DFT results

Within r2SCAN+rVV10, P4ON6 [C2] is found to have a net magnetic moment of 0.00 μB per atom.
Within DFT (r2SCAN), BaSrRe2O6 [P4/mmm] is found to have a net magnetic moment of 0.00 μB per atom.
Within DFT (r2SCAN), Sc3NiAl3B2 [P-62m] is found to have a net magnetic moment of 0.00 μB per atom.
sodium manganese pyrophosphate [C2/c] was studied in r2SCAN+U, where its net magnetic moment equals 0.00 μB per atom.
Within DFT (r2SCAN), Ba2Mn2GeAs3 [Pm] is found to have a net magnetic moment of 0.00 μB per atom.
Within DFT (r2SCAN), NaAlGe2O6 [P-4] is found to have a net magnetic moment of 0.00 μB per atom.
La2ZnTiO6 [P21/c] was studied in DFT-PBE, where its net magnetic moment equals 0.00 μB per atom.
double perovskite Sr2CrOsO6 [R-3] was studied in hybrid DFT (HSE06), where its net magnetic moment equals 0.00 μB per atom. Experiment gives it a saturation moment per atom of 0.022 μB (polycrystal, 4.5 K, vibrating-sample magnetometry up to 35 T).
Within DFT (r2SCAN), La3CuSnS7 [P63] is found to have a net magnetic moment of 0.00 μB per atom.
NaYSe2 [R-3m] was studied in r2SCAN+rVV10, where its net magnetic moment equals 0.00 μB per atom.
Zn2Fe2S5 [P1] was studied in DFT (r2SCAN), where its net magnetic moment equals 0.00 μB per atom.
Within DFT-PBE, GaCrSe3 [Fddd] is found to have a net magnetic moment of 0.00 μB per atom.
Within hybrid DFT (HSE06), Cs2AgYF6 [Fm-3m] is found to have a net magnetic moment of 0.00 μB per atom.
Within DFT-PBE, FeCoBeSi [P4/nmm] is found to have a net magnetic moment of 0.07 μB per atom.
Within r2SCAN+rVV10, Cs2NaTcBr6 [Fm-3m] (remark: the magnetic order is undecided) is found to have a net magnetic moment of 0.20 μB per atom.
Hg3Te2S [Imm2] was studied in HSEsol, where its net magnetic moment equals 0.00 μB per atom.
Within DFT (r2SCAN), rock-salt YSb [Fm-3m] is found to have a net magnetic moment of 0.00 μB per atom.
Within DFT-PBE, LaAsTe [I4/mmm] is found to have a net magnetic moment of 0.00 μB per atom.
Within DFT (r2SCAN), FeNiAl2Si [P3m1] is found to have a net magnetic moment of 0.24 μB per atom.
Within DFT (r2SCAN), Ca2PtAl [Amm2] is found to have a net magnetic moment of 0.00 μB per atom.
Ni3Be2Bi [P4/nmm] was studied in r2SCAN+rVV10, where its net magnetic moment equals 0.00 μB per atom.
LaSbTe [Pnma] was studied in DFT (r2SCAN), where its net magnetic moment equals 0.00 μB per atom.
Within DFT (r2SCAN), Gd2Ag2Zn [P4/mbm] is found to have a net magnetic moment of 3.24 μB per atom.
Within r2SCAN+U, Li4Fe3MoO8 [R-3m] is found to have a net magnetic moment of 0.75 μB per atom.
Co2HfTaTe2 [R3m] was studied in r2SCAN+rVV10, where its net magnetic moment equals 0.00 μB per atom.
TiNb3WC5 [R3m] was studied in DFT-PBE, where its net magnetic moment equals 0.00 μB per atom.
Within DFT (r2SCAN), Ti2Ni3Sn2 [R3m] is found to have a net magnetic moment of 0.00 μB per atom.
MgZnSeS [P3m1] was studied in DFT (r2SCAN), where its net magnetic moment equals 0.00 μB per atom.
Within DFT-PBE, In2TiCl6 [Fm-3m] is found to have a net magnetic moment of 0.00 μB per atom.
Sm2CuIn3 [Pmm2] was studied in DFT (r2SCAN) (remark: 4f moments left out), where its net magnetic moment equals 0.00 μB per atom.
rhenium tetrachloride [P2/m] was studied in r2SCAN+rVV10, where its net magnetic moment equals 0.00 μB per atom.
Cs2Ni2As2O3(AsO4)2 [P1] was studied in hybrid DFT (HSE06), where its net magnetic moment equals 0.00 μB per atom.